First-principles data

* CsPbClI2 (space group Pmmm): PET-OMat-S (machine-learned potential) volume 45.7 Å³/atom
* WO3 (space group R-3c): DFT-PBE volume 14.0 Å³/atom [experiment: WO3 (P21/c): volume 13.24 Å³/atom (diffraction)]
* Ti$_3$MoSi$_4$ (space group No. 47): DFT (LDA) volume 13.9 Å³/atom
* HfPtSi (space group No. 216): DFT-PBE volume 18.9 Å³/atom [experiment: HfPtSi (Pnma): volume 15.91 Å³/atom (diffraction)]
* B20 MnGe, (001) plane strained biaxially by -1.5%: MACE-MPA-0 (machine-learned potential) volume 13.2 Å³/atom
* LaSc2FeO6 (space group R3): PET-OMat-S (machine-learned potential) volume 12.7 Å³/atom
* Pb$_3$ZnSe$_4$ (space group No. 166): DFT-PBE volume 27.1 Å³/atom
* KBiHf$_2$O$_6$ (space group No. 38): DFT-r2SCAN volume 14.0 Å³/atom
* Ti$_3$Pd$_4$NiSi$_8$ (space group No. 6), -0.5% [100] uniaxial strain: PET-OMat-S (machine-learned potential) volume 14.6 Å³/atom
* ordered Sn$_{0.1}$Si$_{0.4}$Ge$_{0.5}$ (space group No. 44): GFN1-xTB (tight binding) volume 23.9 Å³/atom
* GaInAsSb (space group Pmm2): PET-OMat-S (machine-learned potential) volume 29.9 Å³/atom
* cubic SrTiO$_3$ (space group No. 221), +0.8% [111] uniaxial strain: DFT-PBEsol volume 11.8 Å³/atom [experiment: unstrained SrTiO3 (Pm-3m): volume 11.91 Å³/atom (diffraction)]
* PdNiGeSi (space group No. 31), (001) plane strained biaxially by +4.5%: PET-OMAD-S (machine-learned potential) volume 14.4 Å³/atom
* NaTa$_3$O$_8$ (space group No. 59), +2.4% [010] uniaxial strain: DFT-PBEsol volume 14.4 Å³/atom [experiment: unstrained NaTa3O8 (Ibam): volume 11.05 Å³/atom (diffraction)]
* Ge$_2$Sb$_2$Te$_5$ (space group No. 8), -1.2% [001] uniaxial strain: DFT-PBEsol volume 29.7 Å³/atom
* Ge3C (space group P-3m1): GFN1-xTB (tight binding) volume 19.4 Å³/atom
* Sn4PbSTe4 (space group R3m): SevenNet-0 (machine-learned potential) volume 31.7 Å³/atom
* ordered InSe$_{0.5}$S$_{0.5}$ (space group No. 160): PBE+D3(BJ) volume 27.7 Å³/atom
* Sr2LaTaAs4 (space group C2/m): DFT-PBE volume 26.7 Å³/atom
* ordered PbSe$_{0.25}$Te$_{0.75}$ (space group No. 166), (0001) plane strained biaxially by +1.2%: DFT (LDA) volume 31.6 Å³/atom
* CuGaS$_2$ (space group No. 40): WC volume 18.7 Å³/atom [experiment: CuGaS2 (I-42d): volume 18.72 Å³/atom (diffraction)]
* PbSnP$_2$ (space group No. 160), (0001) plane strained biaxially by +1.5%: PET-MAD-S 1.6+D3(BJ) (machine-learned potential) volume 31.7 Å³/atom
* SnPbSi$_6$ (space group No. 160): DFT-PBE volume 24.3 Å³/atom
* CdZn2S3 (space group I-4m2), -2% biaxial strain in the (001) plane: PET-OMat-S (machine-learned potential) volume 21.7 Å³/atom
* ZnGeN$_2$ (space group No. 187): RPBE+D3 volume 13.0 Å³/atom [experiment: ZnGeN2 (Pna21): volume 11.40 Å³/atom (diffraction)]
* Zn$_3$As$_2$ (space group No. 224), at 3 GPa: LAK volume 20.1 Å³/atom [experiment: Zn3As2 (Pn-3m) at ambient pressure: volume 19.61 Å³/atom (diffraction)]
* ordered GaAs$_{0.5}$Sb$_{0.5}$ (space group No. 160), +4.5% [0001] uniaxial strain: CHGNet 0.3.0 (machine-learned potential) volume 26.9 Å³/atom
* Pb$_2$LuNbO$_6$ (space group No. 225): DFT-PBE volume 14.6 Å³/atom
* CdIn$_2$SnO$_6$ (space group No. 187): r2SCAN+rVV10 volume 13.6 Å³/atom
* HfTa$_3$NbC$_5$ (space group No. 44): PET-OMat-S (machine-learned potential) volume 11.5 Å³/atom
* WZrS$_4$ (space group No. 187), (0001) plane strained biaxially by +1.5%: GFN1-xTB (tight binding) (remark: doubtful: it relaxed to a cell whose proportions differ from the given one's by over 8%) volume 19.5 Å³/atom
* NbSiO$_4$ (space group No. 109): DFT-PBEsol volume 9.7 Å³/atom